Calculated properties

Q: What does DFT (PBEsol) give for barium nickel trioxide [P6$_3$mc, No. 186]?
A: The volume is 13.0 Å³ per atom.
In experiments on it, the volume is 13.20 Å³/atom (diffraction).

Q: What does WC give for Na$_3$S$_2$SbSe$_2$ [Fmm2, No. 42]?
A: The calculated band gap is 1.42 eV.

Q: What does r2SCAN meta-GGA give for CaGeHPt [P4/nmm, No. 129]?
A: The density of states within about 0.2 eV of the Fermi level is 0.395 states/eV per atom.

Task: estimate the optB86b-vdW result for Au$_3$In$_2$Ti [P4/mmm, No. 123].
Answer: net moment 0.14 μB per atom

Q: What does QSGW give for carbon dioxide [R$\bar{3}$m, No. 166]?
A: The calculated band gap is 12.08 eV.

Q: What does DFT (PBEsol) give for C$_2$RhY [Amm2, No. 38]?
A: The density of states within about 0.2 eV of the Fermi level is 0.208 states/eV per atom, the shear modulus (Hill average) is 78.95 GPa, the Young's modulus (Hill average) is 204.6 GPa, the Poisson's ratio (Hill average) is 0.296, the longitudinal speed of sound in a polycrystal is 6.278 km/s and the transverse speed of sound in a polycrystal is 3.381 km/s.

Task: estimate the r2SCAN meta-GGA result for C$_2$Hf$_3$NbSi$_2$ [P3m1, No. 156].
Answer: lattice constant a 3.246 Å, lattice constant c 13.17 Å, density 9.789 g/cm³ and mean distance to the nearest neighbour 2.378 Å

Task: estimate the SevenNet-l3i5 (machine-learned potential) result for TiAl2 [P6/mmm] (remark: without LO-TO splitting).
Answer: top optical phonon 409 cm⁻¹

Q: What does optPBE-vdW give for BaF$_6$Ta$_2$ [P$\bar{3}$1m, No. 162]?
A: The volume is 15.4 Å³ per atom.

Task: estimate the r2SCAN meta-GGA result for ordered BeZn$_2$STe$_{1.5}$Se$_{0.5}$ [C2, No. 5].
Answer: energy of formation -0.69 eV per atom

Task: estimate the r2SCAN meta-GGA result for Al$_3$In$_3$P$_2$Sb$_4$ [P3m1, No. 156].
Answer: lowest optical phonon at the zone centre (negative if imaginary) 29.12 cm⁻¹

Q: What does r2SCAN meta-GGA give for AgGa$_2$Mo [P4/mmm, No. 123]?
A: The energy of formation is 0.05 eV per atom.

Task: estimate the DFT-LDA result for AlNb [Cm, No. 8] (remark: doubtful: it includes the strain energy of another functional's geometry).
Answer: energy of formation -0.23 eV per atom

Q: What does DFT (PBEsol) give for Ag$_2$KSb [Fm$\bar{3}$m, No. 225] (on the lattice of KNa2Sb)?
A: The mean distance to the nearest neighbour is 3.323 Å and the mean distance from the Ag site to its 8 nearest neighbours is 3.323 Å.

Q: What does r2SCAN meta-GGA give for Cd$_7$S$_2$Se$_2$Te$_3$ [R3m, No. 160] (on the lattice of Hg7S2Se2Te3)?
A: The lowest optical phonon at the zone centre (negative if imaginary) is 17.61 cm⁻¹.

Task: estimate the r2SCAN meta-GGA result for MnMo$_2$Pt$_4$V [Cmmm, No. 65] (remark: doubtful).
Answer: volume 14.8 Å³ per atom

Task: estimate the optB88-vdW result for BiInS$_3$ [C2/m, No. 12] (remark: doubtful: it includes the strain energy of another functional's geometry).
Answer: energy of formation -0.53 eV per atom

Task: estimate the DFT (PBEsol) result for AlBr$_2$I [Cmcm, No. 63].
Answer: calculated smallest direct gap 1.623 eV

Q: What does SOGGA give for As$_2$NbP$_2$V [Cm, No. 8]?
A: The volume is 15.4 Å³ per atom.

Q: What does PET-OMat-S (machine-learned potential) give for BaCu$_3$O$_4$ [Cmmm, No. 65] (remark: without LO-TO splitting)?
A: The top optical phonon is 531 cm⁻¹.

Q: What does DFT (PBEsol) give for K2NiF4-type C2S [I4/mmm, No. 139] (+0.8% uniaxial strain along [110])?
A: The static permittivity is 16.6.

Task: estimate the HSE06 hybrid DFT result for Al$_2$In$_2$NP$_3$ [Pmm2, No. 25] (+3% uniaxial strain along [010]).
Answer: volume 20.1 Å³ per atom

Q: What does DFT (PBEsol) give for strontium hexafluorogermanate [Fm$\bar{3}$m, No. 225] (+1.2% biaxial strain in the (111) plane) (remark: without LO-TO splitting)?
A: The top optical phonon is 632 cm⁻¹.

Task: estimate the HSE06 hybrid DFT result for CuIn$_4$Ni [P4/mmm, No. 123].
Answer: bulk modulus 76 GPa

Q: What does r2SCAN+SOC give for Pt3Al [Pm-3m]?
A: The density of states within about 0.2 eV of the Fermi level is 0.616 states/eV per atom and the mean Fermi velocity is 3.627 10⁵ m/s.

Q: What does r2SCAN meta-GGA give for monoclinic copper germanium sulphide (+1% biaxial strain in the (010) plane)?
A: The longest distance from S to its first shell of neighbours is 2.370 Å and the strain normal to the (010) plane is -0.702 %.

Q: What does HISS give for Au$_4$Cr [C2/m, No. 12] (+1.5% biaxial strain in the (001) plane)?
A: The net moment is 0.00 μB per atom.

Q: What does DFT (PBEsol) give for AlF$_6$NaRb$_2$ [P$\bar{3}$m1, No. 164] (remark: doubtful)?
A: The hole mass (harmonic mean over directions) is 8.765 m_e.

Task: estimate the BEEF-vdW result for zinc-blende aluminium nitride (+1.2% shear strain between [001] and [110]).
Answer: calculated band gap 3.51 eV
Measurements on unstrained AlN (zinc blende, F-43m) find a band gap of 5.34 eV (indirect).

Q: What does CAM-B3LYP give for CdPbS$_3$Sn [P3m1, No. 156] (remark: doubtful: it relaxed to a cell whose proportions differ from the given one's by over 8%)?
A: The calculated band gap is 3.87 eV.

Q: What does DFT (PBEsol) give for Cs2MgZnAg2Se4 [C222]?
A: The bulk modulus is 21 GPa.

Q: What does DFT-LDA give for AlBrO$_4$Sb$_2$ [P4/mmm, No. 123]?
A: The hole mass (harmonic mean over directions) is 0.614 m_e.